Calculated properties

tetragonal Cs5CuO2Te in P4/mmm
functional: DD-r²SCANH
theoretical largest Eg near the Fermi energy: 3.097 eV
theoretical energy separation between the highest filled and lowest empty states: 3.097 eV

Hf3PtS8, neutral sulfur vacancy (site 1 of 4) in a sheet, 36-atom cell
functional: HSE06
theoretical largest Eg near the Fermi energy: 0.831 eV
theoretical energy separation between the highest filled and lowest empty states: 0.831 eV

Ag2F7InMg weberite, titanium incorporated on the indium sublattice, 1 in 4
functional: r²SCAN+D3(BJ)-ATM
remark: doubtful: the moment doesn't fit the electron count, so bands are partly filled on this k-mesh
theoretical largest Eg near the Fermi energy: 1.911 eV
theoretical energy separation between the highest filled and lowest empty states: 0.000 eV

orthorhombic AlGa5InP7 in Imm2
functional: PBEsol
theoretical largest Eg near the Fermi energy: 1.294 eV
theoretical energy separation between the highest filled and lowest empty states: 1.294 eV

chalcopyrite ZnGeP2 in I-42d, Re substituting for Ge, 1 in 8
functional: HSE06
remark: doubtful
theoretical largest Eg near the Fermi energy: 0.447 eV
experiment: undoped ZnGeP2 (I-42d): band gap = 2.0 eV (single crystal, absorption edge and electroreflectance)

monoclinic BiCa2O6Sc in P21/c
functional: PBEsol
theoretical largest Eg near the Fermi energy: 2.161 eV
theoretical energy separation between the highest filled and lowest empty states: 2.161 eV

Pb7S3Se3Te in Cm, Sn substituting for Pb (site 2 of 7), 1 in 21
functional: r2SCAN
theoretical largest Eg near the Fermi energy: 0.601 eV
theoretical energy separation between the highest filled and lowest empty states: 0.601 eV

orthorhombic CsKSnZn in Amm2, rubidium incorporated on the potassium sublattice, 1 in 8
functional: HSE12
theoretical largest Eg near the Fermi energy: 0.954 eV
theoretical energy separation between the highest filled and lowest empty states: 0.954 eV

GeS2 in P42/nmc, Si substituting for Ge, 1 in 8
functional: HSE06+D3(BJ)
theoretical largest Eg near the Fermi energy: 2.395 eV
theoretical energy separation between the highest filled and lowest empty states: 2.395 eV
experiment: undoped GeS2 (phase not stated): band gap = 3.4 eV

orthorhombic Mg2O4Pd in Cmmm, iridium incorporated on the palladium sublattice, 1 in 4
functional: r²SCANh
remark: doubtful: the run may have ended in a false, metastable or unconverged electronic or spin state
theoretical largest Eg near the Fermi energy: 0.908 eV
theoretical energy separation between the highest filled and lowest empty states: 0.000 eV
largest on-site spin moment: 0.672 μB

triclinic GaIn7S2Se6 in P1, neutral gallium antisite on the indium site (site 6 of 7), 32-atom cell
functional: LDA
theoretical largest Eg near the Fermi energy: 0.243 eV
theoretical energy separation between the highest filled and lowest empty states: 0.243 eV

rhombohedral Cd4SSe4Zn in R3m, neutral cadmium vacancy (site 4 of 4), 30-atom cell
functional: PBEsol
remark: doubtful: the moment doesn't fit the electron count, so bands are partly filled on this k-mesh
theoretical largest Eg near the Fermi energy: 0.702 eV
theoretical energy separation between the highest filled and lowest empty states: 0.000 eV

β-strontium orthosilicate, magnesium incorporated on the silicon sublattice, 1 in 4
functional: HSEsol
theoretical largest Eg near the Fermi energy: 3.226 eV
theoretical energy separation between the highest filled and lowest empty states: 2.083 eV
total spin moment ms of the cell: 2 μB
largest on-site spin moment: 0.603 μB

BaZrSiO5 in C2/c
functional: HSE06
theoretical largest Eg near the Fermi energy: 5.697 eV
theoretical energy separation between the highest filled and lowest empty states: 5.697 eV

SnSSe in P3m1
functional: Hartree-Fock
theoretical largest Eg near the Fermi energy: 6.699 eV
theoretical energy separation between the highest filled and lowest empty states: 6.699 eV
experiment: SnSSe (alloy, P-3m1): band gap = 1.59 eV (nanostructure, diffuse reflectance)

Hf2ZrSn2Se10 in P-3m1
functional: HSE06+D3(BJ)
theoretical largest Eg near the Fermi energy: 1.106 eV
theoretical energy separation between the highest filled and lowest empty states: 1.106 eV